(11-20) trigonal AlCInO surface (P3m1), 3.5 Å film / PBEsol / conduction band minimum below the vacuum level 4.24 eV
rhombohedral Al2AsIn2P3 (R3m), neutral Al vacancy (V_{Al}) (next to 3 As and 1 P), 32-atom cell, from the pure elements / SevenNet-l3i5 (machine-learned potential) / E_f 2.81 eV
trigonal Ge2Sn (P3m1), neutral Ge vacancy (V_{Ge}) (next to 1 Ge and 3 Sn), 24-atom cell, Ge-rich / optB86b-vdW (remark: doubtful: it includes the strain energy of another functional's geometry) / E_f 1.48 eV
trigonal HfSeTe (P3m1), ultrathin sheet, 1 layer / PBE+D3(BJ) / energy of cleavage 0.45 J/m2
monoclinic Al2S3 (Cc), neutral S vacancy (V_{S}) (site 1 of 3), 30-atom cell / HSE06@PBE / calculated largest eigenvalue gap in the neighborhood of the Fermi level 3.838 eV / calculated energy separation between the highest filled and lowest empty states 3.838 eV [lab value: undoped Al2S3 (P61): band gap 4.1 eV]
alpha-TiO (C2/m) / WC (remark: doubtful: it includes the strain energy of another functional's geometry) / E_f -2.74 eV/atom [lab value: formation enthalpy -542.6 kJ/mol (298 K, Kubaschewski thermochemical tables)]
cubic Li2S / rSCAN / E_f -1.51 eV/atom [lab value: formation enthalpy -446 kJ/mol, or -1.541 eV/atom (298 K)]
B2 CoAl (Pm-3m), (110) surface, 8.0 Å film / r2SCAN (remark: doubtful: it includes the strain energy of another functional's geometry) / surface energy σ 2.48 J/m2
(11-20) 3R delafossite CuO2Y surface, 7.0 Å film / revPBE / conduction band minimum below the vacuum level 1.65 eV
hexagonal MoN2Nb (P63/mmc) / PBE / bulk modulus B 330 GPa
(110) rocksalt CTi surface (Fm-3m), 19.9 Å film / PET-OMat-S (machine-learned potential) / surface energy σ 3.35 J/m2 [lab value: CTi (Fm-3m): mean surface energy 1.19 J/m² (face)]
orthorhombic AlAsGaSb (Pmm2) / r2SCAN / unit-cell parameter a 4.182 Å / b 4.186 Å / c-axis lattice parameter 5.923 Å
(11-20) CuPt-ordered Ga0.5Al0.5As surface, 6.0 Å film / PET-OMat-S (machine-learned potential) / surface energy σ 0.67 J/m2
monoclinic AgAsBrGa (Cc) / PBEsol / shortest interatomic distance 2.394 Å
orthorhombic CdMg3SeTe3 (Pmm2) / PBEsol / bulk modulus B 40 GPa
(0001) epsilon-In2S3 surface, 8.8 Å film / PBE (remark: doubtful: it includes the strain energy of another functional's geometry) / surface energy σ 0.05 J/m2
orthorhombic ordered GaP0.25Sb0.75 (Amm2), neutral H in an interstitial position (H_{i}), 32-atom cell, from the pure elements / LAK (remark: doubtful: it includes the strain energy of another functional's geometry) / E_f 1.57 eV
rhombohedral ordered Sn0.125Si0.875 (R3), neutral Si vacancy (V_{Si}) (next to 3 Si), 32-atom cell, Si-rich / MACE-MPA-0 (machine-learned potential) / E_f 0.88 eV
Pt2PBr (R3m), sheet, 2 layers / PBE+rVV10L (remark: doubtful) / IP 5.56 eV
(001) orthorhombic perovskite O3SrZr surface (Pnma), 8.6 Å film / HSE06@PBE / calculated energy band gap 5.24 eV
1T-SnSe2 (P-3m1), sheet, 1 layer / PBE+D3 / conduction band minimum below the vacuum level 5.36 eV [lab value: SnSe2 (P-3m1): electron affinity 5.18 eV (n-type)]
CaC2-type C2Lu / r2SCAN / average volume per atom 12.7 Å³ per atom
tetragonal IOY (P4/nmm), ultrathin sheet, 3 layers / LDA / conduction band minimum below the vacuum level 3.06 eV
monoclinic Ag3In4Sb (Pm) / PBEsol / electronic density of states near the Fermi level (within about 0.4 eV) 0.355 states/eV per atom